Calculated properties

crystal; space group; functional; remark; ΔEf [eV per atom]; experiment
Pd-Au compound PdAu5; Cmmm; PET-OMat-S (machine-learned potential); -; -0.07; -
Pt2SSeTe2; R3m; r2SCAN+rVV10; doubtful: it includes the strain energy of another functional's geometry; -0.03; -
copper zirconium nitride CuZr3N; Pmmm; MACE-MPA-0 (machine-learned potential); -; -0.65; -
Ti-V-Rh compound TiV2Rh9; P-3m1; r²SCAN; -; -0.51; -
Ge6STe5; C2/m; PBEsol; -; -0.10; -
lanthanum silver arsenide LaAgAs; P-6m2; HSE06; doubtful: it includes the strain energy of another functional's geometry; -0.93; -
cesium rubidium selenide CsRb3Se2; P-4m2; PBEsol; -; -1.06; -
Ba2Zn4AlGaGe2; Amm2; BEEF-vdW; -; -0.36; -
Mg4TaPN6; Cm; r²SCAN; -; -1.16; -
Mg3Zn3S2Se2Te2; C2; HSE06; -; -1.06; -
PdNi2Ga; P4/mmm; LDA; doubtful: it includes the strain energy of another functional's geometry; -0.33; -
calcium cadmium mercury fluoride CaCdHgF6; Imm2; TM; -; -2.64; -
Ti-Sn compound Ti2Sn; P6_3/mmc; r2SCAN+D3(BJ); -; -0.42; -
SrPt4In; F-43m; rSCAN; -; -0.68; -
Nb2W3Ta4; P-3m1; SevenNet-0 (machine-learned potential); -; -0.15; -
ZrHf2Ru3; P4/mmm; AM05; -; -0.74; -
lanthanum bismuth oxide La6BiO12; R-3; PBEsol; -; -2.95; -
BaRuIrAs2; I-4m2; r²SCAN; -; -0.82; -
Fe3Al2Pb; P-6m2; HSE06; -; 0.07; -
W-Pt compound WPt3; Pmmm; SG4; -; -0.26; -
molybdenum titanium nitride MoTi5N6; P4/mmm; r2SCAN+SOC; -; -1.65; -
rubidium thallium indium oxide Rb3Tl2InO6; C2/m; MACE-MPA-0 (machine-learned potential); -; -1.29; -
rock-salt strontia; Fm-3m; SevenNet-l3i5 (machine-learned potential); doubtful: it includes the strain energy of another functional's geometry; -2.72; formation enthalpy -3.068 eV/atom (298 K, Kubaschewski thermochemical tables)
LiTiRhPb; F-43m; MS2; -; -0.47; -
TaRuVN3; P3; HSE06; doubtful: it includes the strain energy of another functional's geometry; -0.53; -
manganese zinc telluride MnZn3Te4; P-42m; HSE06; -; -0.64; -
magnesium zinc oxide MgZn2O3; Pmn2_1; PBEsol; -; -1.85; -
Y-Au-Cu-Ga compound YAu4CuGa2; P4/mmm; PBEsol; -; -0.36; -
RhCdIn; Imma; MACE-MPA-0 (machine-learned potential); -; -0.29; -
WV4C5; P-6m2; HSE06; doubtful: it includes the strain energy of another functional's geometry; -0.16; -
V6GeSi; Pm-3; LDA; doubtful: it includes the strain energy of another functional's geometry; -0.44; -
Y2PTe; R-3m; HSE06; -; -1.81; -